First-principles data

| formula | space group | case | experiment | theory | formation energy per atom [eV/atom] |
|---|---|---|---|---|---|
| MnB2 | Pbam | - | MnB2 (P6/mmm): formation enthalpy -63.4 kJ/mol (at 298 K, by high-temperature solution calorimetry) | DFT (r2SCAN) | -0.2 |
| PtSn2O6 | Pnnm | NM calculation | - | DFT (r2SCAN) | -1.4 |
| stannite CuZn2InS4 | I-42m | - | - | DFT (r2SCAN) | -0.8 |
| ScICl3 | C2/m | - | - | r2SCAN+rVV10 | -2.0 |